| compound | space group | system | functional | remark | result | expt. |
|---|---|---|---|---|---|---|
| tetragonal BeZnSn2As4 | I-4, no. 82 | - | AK13 | doubtful | electron band mass 0.11 m₀ | - |
| LaCo2B2 | I4/mmm | - | PBEsol | - | electronic DOS in a window of about ±0.2 eV centered on the Fermi energy 0.439 states/eV per atom; direction-averaged Drude plasma frequency 3.922 eV; unscreened plasma energy in the basal plane 3.582 eV; Drude plasma energy ħω_p along the c axis 4.526 eV; mean ρ_0 × λ over crystal directions 13.76 10⁻¹⁶ Ω m²; ρ_0λ within the basal plane 15.97 10⁻¹⁶ Ω m² | - |
| hexagonal lithium peroxide | P63/mmc, no. 194 | +1% equibiaxial strain in (11-20) | PET-OMat-S+D3(BJ) (machine-learned potential) | - | average volume per atom 8.0 Å3/atom | unstrained LiO (P63/mmc): volume 8.37 Å³/atom (diffraction) |
| tetragonal BaAuCuGe2 | I-4m2, no. 119 | - | PET-OMat-S (machine-learned potential) | - | ΔH_f -0.40 eV/atom | - |
| CuSnF6 | P-1 | -1.5% uniaxial strain along [010] | HSE06 | without LO-TO splitting | ω_max(Γ) 634 cm^-1 | - |
| rhombohedral KY2BiO6 | R3, no. 146 | at p = 8 GPa | WC | - | average volume per atom 14.5 Å3/atom | - |
| trigonal Sn3TeS2Se3 | P3m1, no. 156 | constrained to the Pt3TeS2Se3 lattice | HSE06+D3(BJ) | doubtful: it relaxed to a cell whose proportions differ from the given one's by over 8% | electronic DOS in a window of about ±0.2 eV centered on the Fermi energy 0.148 states/eV per atom | - |
| stannite-type CuMn2InSe4 | - | -2.25% equibiaxial strain in (001) | LDA | - | net magnetization 0.00 μB per atom | - |